First-principles data

Crystal, Space group, Case, Method, Remark, Result, observed
trigonal Mg6S5Te, "P3m1, No. 156", -, PET-OMat-S (machine-learned potential), -, isotropic shear modulus μ (Hill approximation) 16.67 GPa; VRH Young's modulus 44.97 GPa; elastic stiffness c11 74.41 GPa; elastic stiffness c12 40.64 GPa; elastic stiffness c13 36.93 GPa; elastic stiffness c33 69.33 GPa, -
B20 CoSi, P213, -, GFN1-xTB (tight binding), -, isotropic shear modulus μ (Hill approximation) 74.44 GPa; VRH Young's modulus 198.1 GPa; elastic stiffness c11 316.8 GPa; elastic stiffness c12 134.0 GPa; elastic stiffness c44 64.89 GPa; Hill-averaged Poisson ratio 0.331, "C11 345.3 GPa (single crystal, 300 K), C12 131.3 GPa (single crystal, 300 K), C44 115.9 GPa (single crystal, 300 K)"
tetragonal In3PAs2, "I-4m2, No. 119", -, PET-OMat-S (machine-learned potential), -, isotropic shear modulus μ (Hill approximation) 27.58 GPa; VRH Young's modulus 70.18 GPa; elastic stiffness c11 94.36 GPa; elastic stiffness c12 20.44 GPa; elastic stiffness c13 39.21 GPa; elastic stiffness c33 75.53 GPa, -
tetragonal HfMo2WN2, "P4mm, No. 99", -, PET-OMat-S (machine-learned potential), -, isotropic shear modulus μ (Hill approximation) 136.2 GPa; VRH Young's modulus 350.7 GPa; elastic stiffness c11 428.3 GPa; elastic stiffness c12 229.1 GPa; elastic stiffness c13 171.5 GPa; elastic stiffness c33 479.6 GPa, -
CsCl-type RuSi, -, -, PBE, -, isotropic shear modulus μ (Hill approximation) 103.7 GPa; VRH Young's modulus 273.8 GPa; elastic stiffness c11 496.8 GPa; elastic stiffness c12 131.5 GPa; elastic stiffness c44 69.70 GPa; Hill-averaged Poisson ratio 0.320, -
cubic CuBr, "F-43m, No. 216", same cell size and shape as CuCl, PET-OMat-S (machine-learned potential), -, isotropic shear modulus μ (Hill approximation) 2.55 GPa; VRH Young's modulus 7.57 GPa; elastic stiffness c11 97.27 GPa; elastic stiffness c12 96.04 GPa; elastic stiffness c44 5.86 GPa; Hill-averaged Poisson ratio 0.487, "unstrained CuBr (F-43m): C11 43.5 GPa, C12 34.9 GPa, C44 14.7 GPa"
trigonal YSc2N3, "P-3m1, No. 164", -, PBE, doubtful, isotropic shear modulus μ (Hill approximation) 134.3 GPa; VRH Young's modulus 322.9 GPa; elastic stiffness c11 361.2 GPa; elastic stiffness c12 93.44 GPa; elastic stiffness c13 85.13 GPa; elastic stiffness c33 375.6 GPa, -
rhombohedral Mn3Co4, "R-3m, No. 166", -, MEAM (force field), -, isotropic shear modulus μ (Hill approximation) 63.87 GPa; VRH Young's modulus 171.0 GPa; elastic stiffness c11 276.4 GPa; elastic stiffness c12 131.2 GPa; elastic stiffness c13 123.0 GPa; elastic stiffness c33 281.0 GPa, -